DFT results

As2SSe2 (C2/m), Sb incorporated on the As sublattice (6-fold site), site fraction 1/12; optB88-vdW; computed widest gap near the Fermi level 0.560 eV; computed gap between filled and empty levels 0.560 eV [experiment: undoped As2SSe2 (amorphous): optical gap = 1.62 eV (298 K, glass; edge at 15% transmission, 0.178 cm thick (absorption about 8 cm-1), optical transmission)]
Cs2KIrO6 (Fm-3m), Cl incorporated on the O sublattice, site fraction 1/24; MS1 (remark: doubtful: the moment doesn't fit the electron count, so bands are partly filled on this k-mesh); computed widest gap near the Fermi level 0.568 eV; computed gap between filled and empty levels 0.000 eV
La2GeMoO8 (I-4); DFT-LDA; computed widest gap near the Fermi level 2.446 eV; computed gap between filled and empty levels 2.446 eV
Zn2In3AlO8 (R-3m), neutral Al-on-Zn antisite, 28-atom cell; r²SCAN; computed widest gap near the Fermi level 2.212 eV; computed gap between filled and empty levels 0.000 eV
calcite-type manganese carbonate; HSE; computed widest gap near the Fermi level 5.361 eV; computed gap between filled and empty levels 5.361 eV; largest spin moment on one atom 4.602 μB [experiment: ordered moment = 5 μB (calcite, for Mn)]
Ag2Cr2O7 (C2/m), Ca substituting for Ag, 1 in 6; r²SCAN+rVV10; computed widest gap near the Fermi level 0.892 eV; computed gap between filled and empty levels 0.000 eV
ordered WS0.25Te1.75 (Cm), Cl incorporated on the Te sublattice (site 2 of 7), site fraction 1/14; rVV10; computed widest gap near the Fermi level 0.267 eV; computed gap between filled and empty levels 0.000 eV
Ga4Al2PAs5 (R3), Bi incorporated on the As sublattice (site 2 of 3), site fraction 1/20; HISS+SOC; computed widest gap near the Fermi level 1.763 eV; computed gap between filled and empty levels 1.763 eV
Sc2Ga3Al3N8 (Pm), neutral Al-on-Ga antisite (site 1 of 3), 32-atom cell; mBJ; computed widest gap near the Fermi level 4.078 eV; computed gap between filled and empty levels 4.078 eV
Al3P2As (Pm), Sn incorporated on the Al sublattice (site 5 of 6), site fraction 1/12; HSE; computed widest gap near the Fermi level 1.892 eV; computed gap between filled and empty levels 0.000 eV
Ca2VMnO7 (Cm), neutral O vacancy (site 4 of 5), 33-atom host supercell; HSE; computed widest gap near the Fermi level 2.980 eV; computed gap between filled and empty levels 2.980 eV; net spin moment of the cell 8 μB; largest spin moment on one atom 2.471 μB
M'-type gadolinium tantalate, La incorporated on the Gd sublattice, site fraction 1/4; GGA-PBEsol; computed widest gap near the Fermi level 3.460 eV; computed gap between filled and empty levels 3.460 eV
orthorhombic tantalum(V) nitride, Sn incorporated on the Ta sublattice (site 2 of 2), site fraction 1/18; HSE; computed widest gap near the Fermi level 2.294 eV; computed gap between filled and empty levels 0.000 eV
ZrTeHI, Se incorporated on the Te sublattice in a sheet, site fraction 1/9; r²SCAN+rVV10; computed widest gap near the Fermi level 1.831 eV; computed gap between filled and empty levels 1.831 eV
ordered In0.125Ga0.875Se0.5S0.5 (Pm), neutral Se vacancy (site 2 of 4), 32-atom host supercell; PBEsol0; computed widest gap near the Fermi level 1.472 eV; computed gap between filled and empty levels 1.472 eV
ordered SnGe1.5Si0.5N4 (Imm2); HSE; computed widest gap near the Fermi level 2.291 eV; computed gap between filled and empty levels 2.291 eV
Ga5BAs6 (P1); DFT-LDA; computed widest gap near the Fermi level 0.218 eV; computed gap between filled and empty levels 0.218 eV
RbNbCl6 (R-3m), Cs incorporated on the Rb sublattice, 12.5% Cs substitution; revPBE0+SOC (remark: doubtful: it relaxed to a cell whose proportions differ from the given one's by over 8%); computed widest gap near the Fermi level 4.292 eV; computed gap between filled and empty levels 4.292 eV
Ba2ZrSnO6 (I4/mmm), H incorporated on the O sublattice, site fraction 1/18; HSE (remark: doubtful: a hybrid seldom loses a moment, so this one has probably kept a false state from its start); computed widest gap near the Fermi level 3.886 eV; computed gap between filled and empty levels 0.000 eV; net spin moment of the cell 0.000 μB; largest spin moment on one atom 0.000 μB [experiment: undoped BaZr0.5Sn0.5O3 (alloy, Pm-3m): band gap = 4.2 eV (UV-vis diffuse reflectance at room temperature)]
calcium orthovanadate (C2/m), Co incorporated on the vanadium sublattice, site fraction 1/8; HSE; computed widest gap near the Fermi level 2.467 eV; computed gap between filled and empty levels 2.467 eV; net spin moment of the cell 4 μB; largest spin moment on one atom 2.476 μB [experiment: undoped Ca3V2O8 (R3c): optical gap = 3.55 eV (powder, UV-vis diffuse reflectance onset)]
PbCd5S2Se4 (Cm); DD-PBE0+SOC; computed widest gap near the Fermi level 1.524 eV; computed gap between filled and empty levels 1.524 eV
LuSi2NbO8 (I-4), Sb incorporated on the Si sublattice (site 2 of 2), site fraction 1/8; TASK; computed widest gap near the Fermi level 2.937 eV; computed gap between filled and empty levels 0.000 eV
CsAgC2 (P4_2/mmc); DD-RSH-CAM; computed widest gap near the Fermi level 4.917 eV; computed gap between filled and empty levels 4.917 eV
PbCdS2 (P1), Zn incorporated on the Cd sublattice (site 3 of 3), site fraction 1/6; DFT-LDA; computed widest gap near the Fermi level 0.689 eV; computed gap between filled and empty levels 0.689 eV
YTlGeBr6 (P312); HSE; computed widest gap near the Fermi level 4.082 eV; computed gap between filled and empty levels 4.082 eV
kesterite Cu2ZnGeS4 (I-4), Sn substituting for Zn, 1 in 5; HSE12; computed widest gap near the Fermi level 1.622 eV; computed gap between filled and empty levels 1.622 eV [experiment: undoped Cu2ZnGeS4 (I-4): band gap = 2.25 eV (single crystal, spectroscopic ellipsometry at room temperature)]
wurtzite-stannite Cu2HgSiS4; r²SCAN+D3(BJ)-ATM; computed widest gap near the Fermi level 0.756 eV; computed gap between filled and empty levels 0.756 eV
reidite (zirconium silicate), Pt incorporated on the Si sublattice, site fraction 1/8; DFT-LDA; computed widest gap near the Fermi level 1.521 eV; computed gap between filled and empty levels 1.521 eV [experiment: undoped ZrSiO4 (I41/amd): band gap = 7.1 eV (estimate from synchrotron-excited luminescence spectra)]
lanthanum fluoride (P6_3/m); HSE; computed widest gap near the Fermi level 9.750 eV; computed gap between filled and empty levels 9.750 eV [experiment: LaF3 (P-3c1): band gap = 10.0 eV (approximate)]
SrHfV2O8 (P-3m1), neutral interstitial vanadium, 36-atom host supercell; HSE (remark: doubtful); computed widest gap near the Fermi level 2.163 eV
B-vanadium pentoxide (C2/c), Si incorporated on the vanadium sublattice, site fraction 1/8; BLYP (remark: doubtful); computed widest gap near the Fermi level 1.061 eV [experiment: undoped V2O5 (orthorhombic Pmmn): optical gap = 2.08 eV (powder, 300 K, UV-vis diffuse reflectance)]
NaLi2CrO4 (I-42m), neutral antisite Li on the Cr sublattice, 32-atom host supercell; mTASK; computed widest gap near the Fermi level 0.698 eV; computed gap between filled and empty levels 0.000 eV